{"formula": "Tl2MnI4", "sg": "Cmmm", "xc": "PBEsol+DMFT at 600 K, paramagnetic", "largest DMFT instantaneous on-site magnetic moment (z component) [μ_B]": 4.88, "maximum single-axis long-lived local moment of the paramagnetic phase from DMFT [μ_B]": 4.9, "paramagnetic bandgap E_g calculated with DMFT [eV]": 2.2}
{"formula": "Hf5Sn2Sb2", "sg": "Cmcm", "xc": "r2SCAN+rVV10", "ΔE_f [eV per atom]": -0.53}
{"formula": "VCr2B2", "sg": "Pmma", "xc": "r2SCAN", "shear modulus G [GPa]": 205, "tensile modulus [GPa]": 465}
{"formula": "RbGaH2", "sg": "Pnma", "xc": "HSE06", "computed band gap E_g [eV]": 2.10}
{"formula": "Li2MgAl", "sg": "F-43m", "xc": "HSE06", "ΔE_f [eV per atom]": -0.13}
{"formula": "La2Cu5Zn12", "sg": "R-3m", "xc": "r2SCAN", "ΔE_f [eV per atom]": -0.26}
{"formula": "Tl2SrTa2O7", "sg": "C2/m", "xc": "r2SCAN+rVV10", "ΔE_f [eV per atom]": -2.70}
{"formula": "ordered NbI3.5Br0.5", "sg": "Cm", "xc": "r2SCAN+D4", "D_calc [g/cm^3]": 5.26}
{"formula": "SrCu2Cd(CN)4", "sg": "Pm", "xc": "r2SCAN", "volume [Å^3/atom]": 17.7}
{"formula": "CuZnO2", "sg": "P-4m2", "xc": "r2SCAN", "net magnetic moment μ [μB per atom]": 0.25}
{"formula": "half-Heusler TaRhSn", "xc": "r2SCAN with spin-orbit coupling", "E_inv (r2SCAN, negative for inverted bands) [eV]": 1.45}
{"formula": "chromic fluoride", "sg": "I4132", "xc": "r2SCAN+U", "max. atomic moment [μ_B]": 2.43, "spontaneous magnetization [T]": 0.48, "lowest energy among non-FM spin configurations, referenced to FM [meV per magnetic atom]": 4, "observed": "CrF3 (rhombohedral VF3 type, R-3c): ordered moment 3 μB (for Cr, neutron diffraction)"}
{"formula": "MoSeCl3", "sg": "C2/c", "xc": "PBE", "net magnetic moment μ [μB per atom]": 0.00}
{"formula": "CaFe3O5", "sg": "Cmcm", "xc": "PBE", "net magnetic moment μ [μB per atom]": 0.00}
{"formula": "ZnMnO2", "sg": "P41212", "xc": "a study of an altermagnet's splitting in HSE06 (with r2SCAN+U's k-mesh correction)", "remark": "from a coarse k-mesh", "average altermagnetic splitting ⟨ΔE⟩ from HSE06 [eV]": 0.021}
{"formula": "Al2Nb7O11", "sg": "P-3m1", "xc": "r2SCAN", "D_calc [g/cm^3]": 6.39, "energy above the lowest-energy combination of other phases [meV atom⁻¹]": 31, "energy of cohesion [eV per atom]": 6.72, "DOS(E_F) [per eV per atom]": 0.13}
{"formula": "technetium(IV) chloride", "sg": "Cmmm", "xc": "r2SCAN+rVV10", "ΔE_f [eV per atom]": -0.98}
{"formula": "Rb2NbClF6", "sg": "Fmm2", "xc": "r2SCAN+rVV10", "net magnetic moment μ [μB per atom]": 0.00}
{"formula": "lutetium orthothiophosphate", "sg": "P21/c", "xc": "r2SCAN+rVV10", "computed E_g^dir [eV]": 2.41}
{"formula": "K7Fe2F11", "sg": "Cmmm", "xc": "r2SCAN+U", "max. atomic moment [μ_B]": 3.40, "spontaneous magnetization [T]": 0.00, "lowest energy among non-FM spin configurations, referenced to FM [meV per magnetic atom]": -33}
{"formula": "lithium phosphorodifluoridate", "sg": "C2/m", "xc": "rev-vdW-DF2", "ΔE_f [eV per atom]": -2.58}
{"formula": "hollandite RbV4O8", "xc": "r2SCAN", "volume [Å^3/atom]": 11.3}
{"formula": "LuBr3", "sg": "R-3", "xc": "r2SCAN+D4", "ΔE_f [eV per atom]": -2.08}
{"formula": "CaBe2N2", "sg": "I4/mcm", "xc": "an optimally tuned hybrid", "computed band gap E_g [eV]": 4.19}
{"formula": "TiFeCo2Al2", "sg": "P3m1", "xc": "r2SCAN", "volume [Å^3/atom]": 11.7}
{"formula": "Fr2RbCdF5", "sg": "P4/mmm", "xc": "r2SCAN", "net magnetic moment μ [μB per atom]": 0.00}
{"formula": "GdPtAu", "sg": "Pnma", "case": "transition: Néel", "xc": "r2SCAN", "energy of the spin-disordered state relative to the magnetically ordered state [meV per spin]": 4, "local magnetic moment size in the magnetically disordered state relative to the ordered state [%]": 100, "change in pressure from ordered to disordered local moments [GPa]": 0.0}
{"formula": "trinickel tellurate", "sg": "Cc", "xc": "r2SCAN+U", "ΔE_f [eV per atom]": -1.20, "observed": "Ni3TeO6 (R3): formation enthalpy -1265 kJ/mol (powder, 298 K, transpiration vapour pressure)"}
{"formula": "LiCoPdF6", "sg": "Cmmm", "case": "transition: Curie", "xc": "r2SCAN linear response", "mean-field Curie temperature from linear-response theory [K]": 408, "linear-response magnon bandwidth W [meV]": 126, "spin stiffness D from linear-response theory [meV Å²]": 293}
{"formula": "Li3TcO5", "sg": "P4/nmm", "xc": "r2SCAN", "ΔE_f [eV per atom]": -1.88}
{"formula": "Fe2VAl", "sg": "I4/mmm", "case": "spin-restricted", "xc": "r2SCAN", "D_calc [g/cm^3]": 6.95, "energy of cohesion [eV per atom]": 4.61}
{"formula": "CrReRuP", "sg": "I-4", "case": "spin-restricted", "xc": "r2SCAN", "volume [Å^3/atom]": 12.7}